Computed values

- MoWSiN in Pmm2, #25: PBE V/N 13 Å^3/atom
- cubic Laves phase yttrium dialuminide: r²SCAN density of states within about 0.2 eV of the Fermi energy 0.529 states/eV per atom
- CoOsSb₄ in P2/m, #10: LDA lattice parameter a 5.741 Å, b-axis lattice constant 3.243 Å, lattice constant c 6.490 Å, ρ 10.12 g/cm^3, nearest-neighbor distance averaged over all atoms 2.523 Å, angle between the a and c axes of the conventional cell 90.31 deg
- Cu₂InKO₄ in Amm2, #38: LDA (remark: doubtful: the cells may be in different spin or electronic states, so their differences needn't come from the stated change) density of states within about 0.2 eV of the Fermi energy 0.321 states/eV per atom
- Hf3Nb2N5 in R-3m, -0.5% uniaxial strain along [1-100]: PBEsol V/N 11 Å^3/atom
- Al4PAs3 in Amm2, +1.5% biaxial strain in the (001) plane: PBE strain energy 3.390 meV atom⁻¹, average in-plane stress (tensile positive) 1.592 GPa
- Zn₃Mg₂O₅ in R3m, #160: PBEsol V/N 12 Å^3/atom
- Mo₃WTe₈ in Imm2, #44, -3.6% biaxial (001) strain at constant perpendicular cell length: rev-vdW-DF2 nearest-neighbor distance averaged over all atoms 2.707 Å, shortest center-to-vertex distance in the W coordination polyhedron 2.712 Å, d_max from W to its first coordination shell 2.728 Å
- Ti₃SrBa₂O₉ in P4/mmm, #123, -4.5% axial strain in the [100] direction: GLLB-SC computed minimum direct energy gap 3.851 eV
- hexagonal yttrium oxide in P-3m1, #164: rSCAN computed minimum direct energy gap 5.087 eV [experimental value: Y2O3 (cubic, Ia-3): band gap = 5.6 eV]
- PbSiGe₂ in R3m, #160: PBE V/N 27 Å^3/atom
- TiRuO3 in R3c: PBEsol V/N 10 Å^3/atom
- Pb₃S₂Se in Immm, #71: PBEsol (remark: without LO-TO splitting) highest phonon wavenumber at q = 0 (without LO–TO splitting) 203 cm^-1
- FeSi-type cobalt monogermanide, under 10 GPa: PBE lattice parameter a 4.547 Å, ρ 9.293 g/cm^3, nearest-neighbor distance averaged over all atoms 2.359 Å, shortest center-to-vertex distance in the Ge coordination polyhedron 2.359 Å, d_max from Ge to its first coordination shell 2.819 Å, ΔV/V -5.299 % [experimental value: CoGe (B20 (FeSi type), P213) at ambient pressure: a = 4.631 Å (X-ray powder diffraction); CoGe (Ni3Sn4 type, C2/m) at ambient pressure: density = 8.24 g/cm³ (pycnometric)]
- ZnCdS₂ in P3m1, #156, (0001)-plane biaxial strain: +2%: PBEsol lowest Γ-point phonon frequency excluding acoustic modes (imaginary reported as negative) 53.73 cm^-1, ⟨ε∞⟩ 6.178, long-wavelength refractive index n∞ averaged over polarisation directions 2.486
- In₃As₂Sb in Cm, #8, ordered, space group Cm, 50% unlike pairs: PET-OMAD-S (machine-learned potential) arithmetic mean of the Voigt and Reuss shear moduli 22.70 GPa, Young's modulus E in the Hill approximation 58.89 GPa, Poisson's ratio (Voigt–Reuss–Hill average) 0.297, empirically estimated Vickers hardness 3.427 GPa, polycrystalline longitudinal sound velocity 3.738 km/s, shear sound speed (polycrystalline) 2.007 km/s
- PtTiSi in F-43m, #216, ε = +1% along [001], all other strain components zero: PBE strain energy 1.051 meV atom⁻¹, axial stress under uniaxial loading (tensile positive) 2.200 GPa
- SnReS2Se2 in P3m1: LDA density of states within about 0.4 eV of the Fermi energy 0.453 states/eV per atom
- ReMoC₂Se₂ in P2/m, #10: r²SCAN density of states within about 0.2 eV of the Fermi energy 0.358 states/eV per atom
- smithsonite (zinc carbonate) in R-3c, #167, (0001)-plane biaxial strain: +0.5%: PBEsol (remark: without LO-TO splitting) highest phonon wavenumber at q = 0 (without LO–TO splitting) 1400 cm^-1 [experimental value: unstrained ZnCO3 (R-3c): highest zone-centre phonon = 1408 cm⁻¹ (powder, Raman)]
- copper gallium oxide (CuGaO₂) in P6₃/mmc, #194, cell parameters taken from CuInO₂: PBEsol (remark: doubtful) density of states within about 0.2 eV of the Fermi energy 0.064 states/eV per atom
- vanadium nitride (VN) in P6₃mc, #186, (0001)-plane biaxial strain: +1%: optB88-vdW V/N 11 Å^3/atom [experimental value: unstrained VN (Fm-3m): volume = 8.82 Å³/atom (293 K, diffraction)]
- SnHfO₄ in Cmmm, #65, +1.2% axial strain in the [100] direction: PBEsol computed minimum direct energy gap 2.216 eV
- Nb₄Ta₂S₁₅ in Cm, #8: PBEsol (remark: doubtful: the gap is so narrow that the bands may be inverted) mh* (harmonic average over directions) 2.094 mₑ
- simple cubic antimony, under 2 GPa: LDA+SOC (remark: doubtful) density of states within about 0.2 eV of the Fermi energy 0.467 states/eV per atom
- BaFe2P2 in I4/mmm, -3% biaxial strain in the (100) plane: PBE density of states within about 0.2 eV of the Fermi energy 0.479 states/eV per atom
- In₂TeSe, two-dimensional (2D) nanosheet, under an in-plane biaxial strain of +0.75%: r²SCAN (remark: without LO-TO splitting) highest phonon wavenumber at q = 0 (without LO–TO splitting) 209 cm^-1
- SnBaO₂ in P4/nmm, #129: GW (G0W0 from PBE) computed E_gap 2.3 eV
- GeSi₅ in Imm2, #44, under 6 GPa: GFN1-xTB (tight binding) V/N 21 Å^3/atom
- W2S3Se in P3m1, +1.2% biaxial strain in the (0001) plane: PBE+D3(BJ) strain perpendicular to the (0001) plane -0.400 %
- MgIn2HfO6 in P-3m1: optB88-vdW computed minimum direct energy gap 1.557 eV
- ScAlN2 in P4/mmm, +1.5% shear strain between [100] and [001]: GW (G0W0 from PBE) computed minimum direct energy gap 1.774 eV